[DFT-PBEsol] Si5Ge3 [P-43m], -0.75% uniaxial strain along [110]: density = 3.540 g/cc, average nearest-neighbour interatomic distance = 2.375 Å, d_min(Ge–first shell) = 2.396 Å, distance from germanium to the furthest atom in its first coordination sphere = 2.402 Å, average strain perpendicular to the loading direction = 0.159 %
[DFT-PBEsol] InGa₄P₃As₂ [#160], biaxially strained by +2% in the (101̄0) plane: atomic volume = 23 Å^3/atom
[DFT-PBEsol] LaYCo₄Au₄As₄ [#6], -1% axial strain in the [100] direction: distance from lanthanum to the furthest atom in its first coordination sphere = 3.487 Å, average strain perpendicular to the loading direction = 0.369 %
[SevenNet-l3i5 (machine-learned potential)] hcp Ru [#194]: atomic volume = 14 Å^3/atom [measured: volume = 13.55 Å³/atom (diffraction)]
[DFT (LDA)] Hf₂Zr₂S₃Se₅ [#156], biaxially strained by +1% in the (0001) plane (remark: doubtful: the gap is so narrow that the bands may be inverted): effective mass of electrons = 0.44 m_e
[vdW-DF-cx] HfV₂N₃ [#164]: mean density of states in a window of roughly ±0.2 eV centred on EF = 0.692 states/eV per atom
[DFT (LDA)] In₂SeS, two-dimensional crystal (remark: doubtful): electron affinity χ = 4.5 eV
[DFT-r2SCAN] Hf2Ta3NbC6 [Pm]: cell length a = 5.540 Å, unit cell dimension b = 3.197 Å, length of lattice vector c = 7.821 Å, density = 12.76 g/cc, average nearest-neighbour interatomic distance = 2.245 Å, conventional unit cell angle β = 90.01 °